First-principles data

According to DFT-PBE, Hg2Be2S3Se in P3m1 has a calculated band gap of 0.45 eV.

According to GLLB-SC, 10H-SiC in P3m1 (at 5 GPa) has a calculated band gap of 3.36 eV. Experiment gives SiC (2H, P63mc) at ambient pressure a band gap of 3.33 eV (indirect).

According to HSE06@PBE, Pb2Ge2Se2TeS in Pm has a calculated band gap of 0.81 eV.

At the GW (G₀W₀@PBE) level, PbCl2 in P6_3mc shows a calculated band gap of 4.67 eV. As measured, PbCl2 (Pnma) has a band gap of 4.86 eV (probably a direct gap, at an unstated temperature, from optical spectra, on microcrystals embedded in NaCl).

According to HSE03, CO2 in P3121 has a calculated band gap of 8.10 eV.

At the PBE0@PBE level, ZnSiS3 in Cc shows a calculated band gap of 4.29 eV.

According to DFT-HSE06, a two-dimensional crystal of ZnMgCl4 has a calculated band gap of 6.29 eV.

According to DFT-r2SCAN, Ta3WC2 in P-3m1 (P-3m1 order with 25% unlike pairs) has a calculated band gap of 0.00 eV.

At the DFT-PBE level, Pb5S2Se2Te in I-4m2 (remark: doubtful: the cell's symmetry or starting geometry may have kept it from a lower structure) shows a calculated band gap of 0.43 eV.

According to DFT-PBE, Al2GaN3 in P3m1 (+0.75% biaxial strain in the (10-10) plane) has a calculated band gap of 2.65 eV. As measured, Al2GaN3 (alloy, P63mc) has a band gap of 4.87 eV (film, optical transmittance and reflectance).

According to DFT-PBEsol, Sn2AgMg2 in I4_1/amd (+2.25% biaxial strain in the (100) plane) has a calculated band gap of 0.00 eV.

According to DFT-HSE06, OsRuAs4 in P2/m (-1.5% uniaxial strain along [001]) (remark: doubtful: the step to a band edge, which was taken from another method's bands, may not hold here) has a calculated band gap of 1.13 eV.